Calculations on BaIn4Bi2 (space group C2/m) with r2SCAN yield a lattice constant a of 11.72 Å, a lattice constant b of 4.576 Å, a lattice constant c of 8.577 Å, a density of 7.541 g/cm³, a mean distance to the nearest neighbour of 3.148 Å and a β of the conventional cell of 103.8 °. With HSE06, we obtain for PdCu (space group P4/mmm) (on the lattice of AuCu) a density of states within about 0.2 eV of the Fermi level of 0.305 states/eV per atom and a mean Fermi velocity of 10.09 10⁵ m/s. Calculations on Ba3 Bi2 S7 (space group No. 139) with MACE-MPA-0 (machine-learned potential) yield a volume of 30.4 Å³ per atom. With r2SCAN, we obtain for S4 Se1 Y4 (space group No. 12) a formation energy of -2.32 eV per atom. With WC, we obtain for In1 Sr2 (space group No. 189) a volume of 38.5 Å³ per atom. With PET-OMat-S (machine-learned potential), we obtain for Mn2AlB2 MAB phase (space group Cmmm) (+2.4% biaxial strain in the (001) plane) a volume of 9.4 Å³ per atom. Measurements on unstrained Mn2AlB2 (Cmmm) find a volume of 9.35 Å³/atom (diffraction). With HSE06+D3(BJ), we obtain for B1 Cl5 H3 N1 Pb1 Si1 (space group No. 11) a calculated smallest direct gap of 5.904 eV and a hole mass (harmonic mean over directions) of 3.072 m_e. With vdW-DF-cx, we obtain for In2 Sn1 Zr5 (space group No. 139) a density of states within about 0.2 eV of the Fermi level of 0.896 states/eV per atom. With r2SCAN, we obtain for Ga4Al2As3Sb3 (space group P3m1) a lattice constant a of 4.184 Å, a lattice constant c of 20.53 Å, a density of 4.924 g/cm³, a mean distance to the nearest neighbour of 2.519 Å, a shortest distance from Ga to its first shell of neighbours of 2.450 Å and a longest distance from Ga to its first shell of neighbours of 2.653 Å. Calculations on Au4 Nb1 (space group No. 166) with r2SCAN yield a lattice constant a of 2.915 Å, a lattice constant c of 35.86 Å, a density of 16.62 g/cm³ and a mean distance to the nearest neighbour of 2.897 Å. With rVV10, we obtain for C₁₂H₆Se₆ (space group No. 15) (8 GPa) a lowest optical phonon at the zone centre (negative if imaginary) of 52.41 cm⁻¹. Calculations on Cr2 Fe1 Ga1 (space group No. 216) with AM05 (remark: doubtful) yield a density of states within about 0.2 eV of the Fermi level of 0.846 states/eV per atom, a mean Fermi velocity of 2.070 10⁵ m/s, a spin polarisation near the Fermi level of -69.93 % and a largest spin moment on one atom of 1.053 μB. With MACE-MPA-0 (machine-learned potential), we obtain for Au1 Cd1 P1 (space group No. 194) a volume of 20.5 Å³ per atom. With PBEsol, we obtain for In1 N3 W1 (space group No. 26) (+3% equibiaxial strain in (001)) (remark: doubtful) a mean in-plane stress, positive in tension of 4.539 GPa. Calculations on Au1 Ga2 Hg1 (space group No. 63) with LDA yield a density of states within about 0.2 eV of the Fermi level of 0.357 states/eV per atom. Calculations on Fe1 Ni9 Ti2 (space group No. 123) with PBEsol yield a bulk modulus of 218 GPa.